{"formula": "W12TaMo", "sg": "P-1", "xc": "PBEsol", "E_f [eV/atom]": -0.04}
{"formula": "GaAl4As5", "sg": "Imm2", "case": "(010) surface, 10.1 Å film", "xc": "PBE", "theoretical minimum direct band gap [eV]": 1.423}
{"formula": "rock-salt RbH", "case": "(110) surface, 16.8-Å-thick slab", "xc": "HSE06@PBE", "theoretical energy band gap [eV]": 3.12, "lab value": "bulk RbH (Fm-3m): optical gap 4.91 eV (at an unstated temperature, by optical transmission)"}
{"formula": "hafnium molybdenum phosphide HfMoP", "sg": "No. 189", "xc": "PBEsol", "remark": "doubtful", "N(E) within ~0.2 eV of EF [states/eV per atom]": 0.355}
{"formula": "lutetium tantalum niobium oxide Lu₂TaNbO₈", "sg": "No. 3", "case": "neutral Nb(Lu) (site 2 of 2), supercell of 24 atoms", "xc": "PBEsol", "net spin magnetization integrated over the cell [μ_B]": 1.999, "maximum atom-resolved spin moment [μ_B]": 1.049}
{"formula": "orthorhombic InS", "sg": "No. 58", "case": "(010) surface, 21.4-Å-thick slab", "xc": "LDA", "remark": "doubtful: it includes the strain energy of another functional's geometry", "E_surf [J/m^2]": 0.88}
{"formula": "hafnium silicide Hf₂Si", "sg": "No. 140", "xc": "RPBE", "N(E) within ~0.4 eV of EF [states/eV per atom]": 0.433}
{"formula": "CaF2", "sg": "Pnma", "case": "neutral Ca vacancy, 24-atom cell, F-rich", "xc": "PBEsol", "defect formation energy [eV]": 1.54}
{"formula": "WGeSi", "sg": "I4mm", "case": "neutral Ge-on-W antisite, 27-atom cell", "xc": "MS2", "remark": "doubtful: the average over energy may be far from the value at the Fermi level itself, and can even change the other way", "N(E) within ~0.4 eV of EF [states/eV per atom]": 0.240}
{"formula": "Sn₃SeTe₂", "sg": "No. 164", "case": "neutral Teᵢ, vs. pure elements, 24 atoms/cell", "xc": "PBEsol", "defect formation energy [eV]": 2.72}
{"formula": "tungsten molybdenum silicide W₃Mo₂Si₁₀", "sg": "No. 69", "case": "(001) surface, 11.4-Å-thick slab", "xc": "PBE", "vacuum work function [eV]": 4.29}
{"formula": "Heusler LuCu2In", "sg": "Fm-3m", "case": "(110) surface, 7.0 Å film", "xc": "PBE", "E_surf [J/m^2]": 1.20}
{"formula": "tantalum tungsten nitride TaWN₂", "sg": "No. 156", "case": "(112̄0) surface, 6.0-Å-thick slab", "xc": "PBEsol", "N(E) within ~0.2 eV of EF [states/eV per atom]": 0.358}
{"formula": "In3Ga2P3SbAs", "sg": "Pm", "xc": "PBE", "enthalpy of mixing ΔH_mix from the Cm end members In₃Ga₂P₃As₂ and In₃Ga₂P₃Sb₂ [meV per atom]": 1.915}
{"formula": "ZnMgGe₂O₆", "sg": "No. 15", "xc": "PBEsol", "volumetric mass density [g/cm^3]": 4.961, "mean nearest-neighbor separation [Å]": 1.806, "unit-cell parameter a [Å]": 9.699, "length of lattice vector b [Å]": 9.027, "cell length c [Å]": 5.180, "conventional unit cell angle β [°]": 102.3}
{"formula": "InGaNAs", "sg": "P3m1", "case": "(11-20) surface, 5.7 Å film", "xc": "PBE", "E_vac − E_VBM [eV]": 5.12}
{"formula": "barium calcium fluoride Ba₂CaF₆", "sg": "No. 164", "xc": "PET-MAD-S 1.6 (machine-learned potential)", "E_f [eV/atom]": -4.19}
{"formula": "hafnium zirconium titanium oxide HfZrTi₂O₈", "sg": "No. 119", "case": "(100) surface, 6.8-Å-thick slab", "xc": "PBE", "electron affinity [eV]": 4.01}
{"formula": "C11b WSi₂", "case": "(001) surface, 15.7-Å-thick slab", "xc": "PBE", "N(E) within ~0.2 eV of EF [states/eV per atom]": 0.363}
{"formula": "SiGe5N8", "sg": "Cc", "case": "neutral Ge vacancy (site 3 of 5), 28-atom cell", "xc": "PBE+D2", "net spin magnetization integrated over the cell [μ_B]": 4, "maximum atom-resolved spin moment [μ_B]": 0.597}
{"formula": "rock-salt TiC", "case": "(110) surface, 19.9-Å-thick slab", "xc": "PBE", "mean nearest-neighbor separation [Å]": 2.133, "film thickness measured between the outermost atomic centers [Å]": 18.36, "shortest interatomic distance [Å]": 2.033}
{"formula": "WSiC₂", "sg": "No. 160", "case": "neutral C(W), vs. pure elements, 28 atoms/cell", "xc": "PBEsol", "defect formation energy [eV]": 2.16}
{"formula": "fcc Cu", "case": "(111) surface, 12.6-Å-thick slab", "xc": "PBEsol", "N(E) within ~0.2 eV of EF [states/eV per atom]": 0.303}
{"formula": "zirconium tin platinum sulfide Zr₂SnPtS₈", "sg": "No. 12", "xc": "PBE+D3(BJ)", "mean layer spacing [Å]": 5.650}
{"formula": "NiSi", "sg": "Pmmn", "case": "(010) surface, 9.8 Å film", "xc": "vdW-DF2", "N(E) within ~0.2 eV of EF [states/eV per atom]": 0.360}
{"formula": "Co₂GeSi", "sg": "No. 4", "case": "(001) surface, 4.5-Å-thick slab", "xc": "PBEsol", "mean nearest-neighbor separation [Å]": 2.268, "film thickness measured between the outermost atomic centers [Å]": 3.673, "shortest interatomic distance [Å]": 2.201}
{"formula": "indium gallium selenide InGaSe₃", "sg": "No. 160", "case": "free-standing 2D crystal, 1L nanosheet", "xc": "PBE+D3(BJ)", "remark": "doubtful", "electron affinity [eV]": 5.67}
{"formula": "aluminum gallium nitride Al₅GaN₆", "sg": "No. 12", "xc": "SevenNet-l3i5 (machine-learned potential)", "mean atomic volume [Å³/atom]": 8.6}
{"formula": "tungsten molybdenum selenide WMoSe₄", "sg": "No. 51", "case": "free-standing 2D crystal, thickness of 2 layers", "xc": "PBE+D3(BJ)", "energy of cleavage [J/m^2]": 0.59}
{"formula": "cadmium mercury sulfide CdHgS₂", "sg": "No. 31", "case": "(100) surface, 4.2-Å-thick slab", "xc": "RPBE", "theoretical minimum direct band gap [eV]": 1.969}
{"formula": "Cd2Zn5O7", "sg": "R3m", "xc": "MACE-MPA-0+D3(BJ) (machine-learned potential)", "GH [GPa]": 29.28, "Young's modulus E in the Hill approximation [GPa]": 81.15, "C11 [GPa]": 166.3, "C12 [GPa]": 89.32, "C13 [GPa]": 87.04, "C33 [GPa]": 211.4}
{"formula": "gallium aluminum arsenide GaAl₃As₄", "sg": "No. 160", "case": "(112̄0) surface, 4.0-Å-thick slab", "xc": "PBE+D3", "E_vac − E_VBM [eV]": 5.38}